DFT results

HSE06@PBE run on rhombohedral CdCl2 (cadmium chloride) (R-3m, #166) finished: calculated direct gap Eg,dir = 4.986 eV; vs observed: band gap = 6.4 eV (single crystal, near-normal-incidence reflectance)
PBEsol run on ScNbO4 (I41/a) finished: calculated direct gap Eg,dir = 3.535 eV; vs observed: ScNbO4 (P2/c): optical gap = 4.8 eV (from a fit with excitons, not a Tauc plot, at room temperature, by diffuse reflectance, on a powder)